According to GFN1-xTB (tight binding), Al$_2$PAs [P3m1] ((0001) in-plane biaxial strain of +2%) has a strain energy E$_s$ of 7.652 meV per atom and a mean biaxial stress (tension positive) of 2.736 GPa. At the DFT (PBEsol) level, Sr$_2$CrCoO$_6$ [P4/mmm] shows a mean atomic volume of 10.8 Å³ per atom. At the HSE03 level, BaAl$_2$ZrO$_6$ [P4/mmm] shows a calculated energy band gap of 2.80 eV. At the DFT (PBEsol) level, Sc$_2$O$_3$ (scandia) [C2/m] (constrained to the In$_2$O$_3$ lattice) (remark: doubtful) shows an effective mass of electrons of 3.77 mₑ. At the WC level, Cs3BiSbI9 [P3m1] shows a calculated E$_g$^dir of 1.784 eV. At the PBE+D3(BJ) level, w-boron nitride shows a formation enthalpy of -1.26 eV atom⁻¹. In experiments on it, the formation enthalpy is -1.364 eV/atom (powder, 298.15 K, fluorine bomb calorimetry). At the optB88-vdW level, CaHfTa$_2$O$_8$ [P2] ([001] axis strained uniaxially by -1.6%) (remark: doubtful) shows a hole eff. mass (directional harmonic avg.) of 2.946 mₑ. According to DFT (PBE), CoNiO2 [P2/m] (+0.8% biaxial strain in the (100) plane) has a net spin moment of 0.00 Bohr magnetons per atom. According to DFT (PBE), Y$_2$TaNbO$_8$ [C2] ((010) in-plane biaxial strain of -2.4%) has a hole eff. mass (directional harmonic avg.) of 1.856 mₑ. At the DFT (PBE) level, HfNbZrTiO8 [I-4] (+3.6% biaxial strain in the (001) plane) (remark: doubtful) shows an average DOS within approximately ±0.4 eV of the Fermi level of 0.338 states/eV per atom, a spin polarization near the Fermi level of 31.20 % and a strain energy E$_s$ of 36.38 meV per atom. According to PET-OMat-S (machine-learned potential), tetragonal PTO [P4mm] ((001) in-plane biaxial strain of +1%) has a mean atomic volume of 14.0 Å³ per atom. Experimentally, unstrained PbTiO3 (P4mm) has a volume of 12.62 Å³/atom (298 K, diffraction). According to r²SCAN+D3(BJ), ZrSnS2Se2 [Cm] (-2.4% biaxial strain in the (100) plane) has a mean atomic volume of 23.9 Å³ per atom. According to PBE+D3(BJ), HfTiSn3S5Se5 [P3m1] (-1.5% biaxial strain in the (0001) plane) has a perpendicular strain ε$_⊥$ along the (0001) normal of 1.005 %. According to DFT (PBEsol), cubic titanium monoxide has an average DOS within approximately ±0.2 eV of the Fermi level of 0.596 states/eV per atom, a Fermi velocity averaged over the Fermi surface of 5.858 10⁵ m/s and a structural energy difference relative to the C2/m form of 200.8 meV per atom. According to rSCAN, HfZr2TiN4 [Pmm2] has an average DOS within approximately ±0.2 eV of the Fermi level of 0.350 states/eV per atom. According to WC, Pb$_3$HfNb$_2$O$_9$ [Cmmm] ((100) in-plane biaxial strain of -1%) has an average DOS within approximately ±0.4 eV of the Fermi level of 0.289 states/eV per atom, a strain energy E$_s$ of 2.109 meV per atom and a mean biaxial stress (tension positive) of -2.449 GPa. According to r2SCAN meta-GGA, pyrite-type palladium diselenide ((110) in-plane biaxial strain of -0.75%) has a mean atomic volume of 20.1 Å³ per atom. As measured, unstrained PdSe2 (Pbca) has a volume of 21.20 Å³/atom (diffraction). According to WC, Cr$_2$WMoN$_4$ [Pmm2] ((001) in-plane biaxial strain of +1.5%) has an average DOS within approximately ±0.2 eV of the Fermi level of 0.611 states/eV per atom, a spin polarization near the Fermi level of 14.39 % and a maximum local spin moment of 1.168 μ_B. At the PW91 level, CoZnO$_2$ [P3m1] ((0001) in-plane biaxial strain of -3%) (remark: not the ground state) shows a net spin moment of 0.73 Bohr magnetons per atom. According to DFT (PBEsol), a freestanding sheet of Bi$_2$Te$_3$ (bismuth(III) telluride) has a conduction band minimum below the vacuum level of 4.45 eV. At the DFT (PBE) level, cubic lanthanum oxyfluoride [F-43m] shows a mean atomic volume of 16.2 Å³ per atom. Experimentally, LaOF (R-3m) has a volume of 15.96 Å³/atom (diffraction). According to PET-OMAD-S (machine-learned potential), chalcopyrite copper gallium telluride (remark: without LO-TO splitting) has a maximum zone-center phonon frequency (no LO-TO splitting) of 202 cm-1. According to DFT-LDA, Ge4Se3S [Pc] has a hole eff. mass (directional harmonic avg.) of 0.429 mₑ and a total energy with respect to the Pm-ordered phase of -0.054 meV per atom. At the r2SCAN meta-GGA level, In3Al2As5 [Cm] shows a minimum first-shell distance around In of 2.616 Å and a first-shell In bond distance (max.) of 2.655 Å.